When orthorhombic Al$_3$B$_8$ (space group Fmmm) is calculated with DFT-r2SCAN, the average volume per atom is 9 Å^3/atom.
We ran DFT-r2SCAN on cubic Be$_2$PdSc (space group Fm$\bar{3}$m) and found that its G-modulus is 60 GPa and its Young modulus is 156 GPa.
We ran DFT-r2SCAN on orthorhombic PdFeW$_2$ (space group Cmme) and found that its enthalpy of formation is 0.1 eV/atom.
When hexagonal Cr$_2$MgC (space group P6$_3$/mmc) is calculated with DFT-r2SCAN, the largest atomic magnetic moment is 1.97 μ_B, the saturation magnetization is 0.00 T, the spin polarization ratio at the Fermi energy (absolute value) is 0.00 % and the energy of the lowest non-ferromagnetic order relative to the ferromagnetic state is -89 meV per magnetic atom.
We ran r2SCAN+rVV10 on the (110) surface of Cs2NaEuF6 (space group Fm-3m) and found that its IP is 6.2 eV.
When orthorhombic CsSeO$_2$F (space group Pnma) is calculated with DFT-r2SCAN, the enthalpy of formation is -1.7 eV/atom.
We ran DFT-r2SCAN on monoclinic Ga$_2$Mg$_2$O$_3$ (space group Cm) and found that its enthalpy of formation is -1.9 eV/atom.
When triclinic Nb$_2$NiN$_4$ (space group P1) is calculated with DFT-r2SCAN, the net spin moment is 0.0 μ_B/atom.
Experiment gives CuSiO3 (dehydrated dioptase, R-3) a band gap of 3.52 eV (powder, 300 K, UV-VIS reflectance). We ran r2SCAN+U on monoclinic CuSiO$_3$ (copper metasilicate) (space group P2$_1$/m) and found that its calculated smallest direct gap is 2.45 eV.
We ran DFT-r2SCAN on SrMo2O4 (space group Pmmn) (remark: the magnetic order is undecided) and found that its net spin moment is 0.0 μ_B/atom.
We ran DFT-r2SCAN on monoclinic TcMoTaHf$_3$Ba$_6$O$_{18}$ (space group Pm) and found that its density is 7.96 g/cm^3 and its cohesive energy is 6.63 eV/atom.
When orthorhombic Cr$_2$PbBaO$_5$ (space group Pnma) is calculated with PET-OMat, harmonic, on a structure that the potential relaxed and DFT didn't, the wavenumber of the lowest-lying q = 0 optical phonon computed with an ML potential (negative for an unstable mode) is 31 cm-1, the ω$_{max}$(Γ) (MLIP, no LO-TO splitting) is 665 cm-1, the lowest vibrational wavenumber among modes that double the unit cell (machine-learned force field, negative when imaginary) is 19 cm-1, the frequency of the most unstable phonon mode with a machine-learned interatomic potential (negative, or 0 if all modes are stable) is 0 cm-1, the maximum phonon frequency (machine-learning potential) is 684 cm-1 and the mean phonon frequency ⟨ω⟩ (MLIP) is 283 cm-1.
Experimentally, ZnGa2S4 (phase not stated) has a density of 3.8 g/cm³ (structure assignment uncertain). When tetragonal ZnGa$_2$S$_4$ (zinc thiogallate) (space group P$\bar{4}$2m) is calculated with DFT-PBEsol, the density is 3.90 g/cm^3 and the signed distance to the hull of all other phases (positive above) is 7 meV atom⁻¹.
We ran r2SCAN+rVV10 on Li3Ba2EuBi3 (space group P63/mcm) and found that its G-modulus is 25.4 GPa and its Young modulus is 60 GPa.
We ran PBEsol+DMFT at 600 K with a fixed double counting on tetragonal FeNb$_2$ (space group I4/mmm) (double counting: fixed, bands: pbesol, kelvin: 600) and found that its percentage of magnetic-ion-derived states at the poorer edge of the DMFT gap E$_g$, reported as 0 if E$_g$ is zero or set by a wide band is 0.00 %.
We ran DFT-r2SCAN on monoclinic IrCu$_2$O$_5$ (space group C2/c) and found that its net spin moment is 0.1 μ_B/atom.
When orthorhombic Co$_2$GeTe$_5$ (space group Pnnm) is calculated with r2SCAN+rVV10, the density is 7.11 g/cm^3, the signed distance to the hull of all other phases (positive above) is 137 meV atom⁻¹, the cohesive energy is 3.34 eV/atom and the total density of states (TDOS) at E$_F$ is 0.33 per eV per atom.
When hexagonal AgBaAs (space group P6$_3$/mmc) is calculated with Slack's formula on r2SCAN's elastic constants, the lattice thermal conductivity at 300 K from the Slack model is 7.5 W m-1 K-1.
We ran DFT-r2SCAN on Fe2SnGe (space group P6/mmm) and found that its enthalpy of formation is 0.1 eV/atom.
We ran DFT-r2SCAN on a (211)-oriented chalcopyrite-type BeSiP$_2$ surface and found that its surface energy γ is 1.3 J/m².
When CuRuO3 (space group P2/m) is calculated with DFT-r2SCAN, the average volume per atom is 11 Å^3/atom.
We ran AMSET (on r2SCAN's bands) on chalcopyrite AlInAs$_2$ (light: sun, lifetime: 1, gap: HSE06, bands: semilocal) and found that its μ$_n$ in the cell is 2089.5 cm² V⁻¹ s⁻¹ and its hole mobility (μ$_h$) of the cell's absorber is 125.7 cm² V⁻¹ s⁻¹.
We ran DFT-r2SCAN on MgB2O4 (space group Cmce) and found that its average volume per atom is 8 Å^3/atom.
We ran DFT-r2SCAN on orthorhombic Re$_3$C (space group Pnma) (NM calculation) and found that its density is 19.36 g/cm^3, its cohesive energy is 7.35 eV/atom and its total density of states (TDOS) at E$_F$ is 0.589 per eV per atom.